Within DFT-r2SCAN, MgC2 [C2/c] is found to have a mean atomic volume of 16 Å3/atom.
Within PBE+D3, Br<sub>10</sub>N<sub>3</sub>P<sub>3</sub> [Cm] is found to have a mean atomic volume of 31 Å3/atom.
Within DFT-PBE, Hf<sub>3</sub>O<sub>13</sub>Y<sub>2</sub>Zr<sub>2</sub> [P1] is found to have a mean atomic volume of 12 Å3/atom.
GaMnTi [Imma] was studied in DFT-r2SCAN, where its mean atomic volume equals 15 Å3/atom.
Cs2CoO3 [C2/m] was studied in r2SCAN+rVV10, where its mean atomic volume equals 21 Å3/atom.
Measurements on MnPt3 (Pm-3m) find a volume of 14.83 Å³/atom (diffraction). L12 MnPt<sub>3</sub> [Pm-3m] was studied in DFT-PBE, where its mean atomic volume equals 15 Å3/atom.
Within DFT-r2SCAN, Ag<sub>3</sub>GdMg<sub>4</sub>Pd<sub>2</sub> [I4/m] is found to have a mean atomic volume of 18 Å3/atom.
Within r2SCAN+rVV10, Co<sub>3</sub>Ni<sub>2</sub>Y [P6/mmm] is found to have a mean atomic volume of 13 Å3/atom.
CoI<sub>2</sub>O<sub>3</sub>Sr<sub>3</sub> [P-6m2] was studied in r2SCAN+U, where its mean atomic volume equals 24 Å3/atom.
Cu<sub>3</sub>In<sub>3</sub>S<sub>8</sub>Zn<sub>2</sub> [P-4] was studied in DFT-r2SCAN, where its mean atomic volume equals 21 Å3/atom.
Within DFT-r2SCAN, Ba<sub>3</sub>C<sub>3</sub>IrN<sub>3</sub> [P6<sub>3</sub>/m] is found to have a mean atomic volume of 22 Å3/atom.
F<sub>6</sub>FeK<sub>3</sub> [Fm-3m] was studied in r2SCAN+U, where its mean atomic volume equals 17 Å3/atom.
Within DFT-r2SCAN, AsMn<sub>2</sub>RbTe [I4mm] is found to have a mean atomic volume of 28 Å3/atom.
KPbO(BO3) [P21/m] was studied in DFT-r2SCAN, where its mean atomic volume equals 15 Å3/atom.
Within DFT-r2SCAN, F<sub>6</sub>MnNaTi [P-31c] is found to have a mean atomic volume of 13 Å3/atom.
Experimentally, AgF (Fm-3m) has a volume of 14.89 Å³/atom (diffraction). rock-salt AgF [Fm-3m] was studied in PBE0, where its mean atomic volume equals 16 Å3/atom.